Computed values

Task: estimate the PET-MAD-S 1.6 (machine-learned potential) result for a 2D slab of ordered Mo0.5W0.5Te2 (-0.75% biaxial strain in its plane).
Answer: strain energy per atom 1.219 meV/atom and mean in-plane 2D stress (positive = tensile) -0.709 N/m

Task: estimate the r2SCAN meta-GGA result for TaGe (F-43m).
Answer: V/N 24.6 Å³/atom

Q: What does DFT (PBEsol) give for Fe1 Mn1 Ni1 Pt1 (Pmmm, No. 47) (-1.5% uniaxial strain along [001])?
A: The longest center-to-vertex distance in the Pt coordination polyhedron is 2.596 Å and the average lateral strain is 0.588 %.

Task: estimate the HSE06@PBE result for La1 O6 Rb1 Zr2 (Amm2, No. 38) (+2.4% biaxial strain in the (001) plane).
Answer: calculated direct gap E_g,dir 5.479 eV

Task: estimate the DFT (PBE) result for Nb1 O10 Ta1 V2 (Pm, No. 6) (+2.25% shear strain between [010] and [100]).
Answer: harmonic mean of the directional hole effective masses 2.677 m_e, strain energy per atom 0.924 meV/atom and shearing stress 0.949 GPa

Task: estimate the DFT (PBE) result for B2NSb (R3m).
Answer: V/N 12.2 Å³/atom

Task: estimate the optB88-vdW result for O3 Y2 (P-3m1, No. 164) (on the lattice of La2O3).
Answer: calculated band-gap energy 3.43 eV
Experiment gives unstrained O3 Y2 (Ia-3) a band gap of 5.6 eV (approximate).

Q: What does PET-MAD-S 1.6+D3(BJ) (machine-learned potential) give for A-type La2O3 (-2% biaxial strain in the (0001) plane)?
A: The V/N is 15.8 Å³/atom.
When unstrained La2O3 (Ia-3) is measured, the volume is 18.62 Å³/atom (diffraction).